Computed values

compound	symmetry	case	theory	remark	result	measured
Ce1 Ge2 Mn1 Ni1	I$\bar{4}$m2	-	MACE-MPA-0 (machine-learned potential)	without LO-TO splitting	highest-frequency Γ mode without LO–TO splitting 241 cm-1	-
MgMn3SeSTe2	Cm	-	BLYP	doubtful: it includes the strain energy of another functional's geometry	E$_{f}$ -0.62 eV/atom	-
F6 Ga1 Pd1	P$\bar{1}$	-	PET-MAD-S 1.6 (machine-learned potential)	without LO-TO splitting	highest-frequency Γ mode without LO–TO splitting 602 cm-1	-
Ge1 Ni5	C2/m	fixed Pd$_{5}$Ge cell	PBEsol	-	calculated bandgap 0.00 eV	-
Au5 Sn1	P2/m	-	r2SCAN	-	K$_{0}$ 127 GPa	-
thortveitite (Sc$_{2}$Si$_{2}$O$_{7}$)	C2/m	-	LDA	-	V/N 11.1 Å³ per atom	volume = 11.47 Å³/atom (diffraction)
V3Ta5	P4/mmm	-	PET-OMat-S (machine-learned potential)	-	modulus of rigidity (Hill average) 27.10 GPa; VRH-averaged elastic modulus E 77.34 GPa; elastic modulus C$_{11}$ 225.5 GPa; elastic modulus C$_{12}$ 150.1 GPa; elastic modulus C$_{13}$ 150.1 GPa; elastic modulus C$_{33}$ 229.5 GPa	-
Mn3 Nb1 Te4	P$\bar{4}$3m	-	PET-OMat-S (machine-learned potential)	-	K$_{0}$ 23 GPa	-